rhombohedral KNbO3 in R3m
functional: DFT (PBEsol)
atomic volume: 12.8 Å3/atom
experiment: KNbO3 (P4mm): volume = 12.98 Å³/atom (diffraction)

Sc2B3C in Imm2
functional: DFT (PBEsol)
atomic volume: 9.2 Å3/atom

NaScSe2 in P-3m1
functional: mBEEF
atomic volume: 23.3 Å3/atom

AlB2N3 in P3m1, at 1.5 GPa
functional: DFT (PBEsol)
atomic volume: 7.3 Å3/atom

TiNiCuAl in F-43m, +0.5% biaxial strain in the (001) plane
functional: SCAN+rVV10
atomic volume: 12.7 Å3/atom

MgTaAu2 in Pmmm
functional: PET-MAD-S 1.6 (machine-learned potential)
atomic volume: 17.2 Å3/atom

PtRuCuAl3 in Pmm2
functional: PET-OMAD-S (machine-learned potential)
atomic volume: 16.0 Å3/atom

Bi4Te3S3 in Pmn21
functional: r2SCAN+D3(BJ)
atomic volume: 31.4 Å3/atom